Calculated properties

formula, space group, expt., functional, result
VO(AsO4), "Cc, monoclinic", "VO(AsO4) (P21/c): volume 11.92 Å³/atom (298 K, diffraction)", r2SCAN+U, volume 13 Å³/atom
Sm2Pt2Ag, "P4/mbm, tetragonal", -, DFT-PBE, formation energy -0.9 eV/atom
CsAl2F7, "P6/m, hexagonal", -, r2SCAN+rVV10, bulk modulus 51 GPa
Li2SiN2, "P-3m1, trigonal", -, DFT-HSE06, formation energy -0.7 eV/atom
double perovskite Y2NiMnO6, -, -, DFT-r2SCAN, volume 11 Å³/atom
Pb2(BO3)I, "P321, trigonal", -, DFT-r2SCAN, magnetic moment 0.0 μB/atom
Ba2AgSb, "Fm-3m, cubic", -, r2SCAN+rVV10, formation energy -0.9 eV/atom
ordered Cs0.5Na0.5H, "Cmcm, orthorhombic", -, DFT-HSE06, calculated band gap 4.4 eV
Li4ZnIrO6, "C2, monoclinic", -, DFT-r2SCAN, density 5.84 g/cm³; energy above competing phases 19 meV/atom; cohesive energy 4.32 eV/atom
LuMgIrPd, "F-43m, cubic", -, DFT-PBE, magnetic moment 0.0 μB/atom
TlMnCl3, "Pnma, orthorhombic", -, r2SCAN+U, largest altermagnetic splitting 0.14 eV; mean altermagnetic splitting 0.012 eV; lead of the best altermagnetic order over the best other 4.7 meV per magnetic atom
PmPd2Cu3, "Imm2, orthorhombic", -, DFT-r2SCAN, formation energy -0.4 eV/atom
TaBr4F, "I4/m, tetragonal", -, r2SCAN+rVV10, energy above competing phases 34 meV/atom
ScSeI, "Pmmn, orthorhombic", -, r2SCAN+rVV10, magnetic moment 0.0 μB/atom
YbH2, Pnma, density 8.09 g/cm³ (orthorhombic), DFT-PBE, density 8.69 g/cm³; cohesive energy 2.65 eV/atom
Mn9Al, P21, -, DFT-r2SCAN, largest atomic moment 3.71 μB; magnetisation 0.31 T; size of the spin polarisation at Fermi level 16 %; lead of parallel spins over the best other order -277 meV per magnetic atom
Gd2Pt2BiSb, "P-4m2, tetragonal", -, DFT-r2SCAN, volume 25 Å³/atom
EuZnAsF, "P4/nmm, tetragonal", -, DFT-r2SCAN, density 6.95 g/cm³; energy above competing phases -17 meV/atom; cohesive energy 3.92 eV/atom
RbBi3F10, "Fm-3m, cubic", -, DFT-r2SCAN, formation energy -2.7 eV/atom
CsYMnSe3, "Cmcm, orthorhombic", -, DFT-r2SCAN, formation energy -1.7 eV/atom
MnPd2Zn, "P4/mmm, tetragonal", -, DFT-r2SCAN, magnetic moment 0.0 μB/atom
MnVSe2, P4/mmm, -, DFT-r2SCAN, density 5.65 g/cm³; energy above competing phases 76 meV/atom; cohesive energy 4.16 eV/atom
LiMnF4, "P21/c, monoclinic", -, r2SCAN+rVV10, largest atomic moment 3.20 μB; magnetisation 0.00 T; lead of parallel spins over the best other order -2 meV per magnetic atom
Rb3Ni3PtO8, "R-3c, rhombohedral", -, r2SCAN+U, formation energy -1.2 eV/atom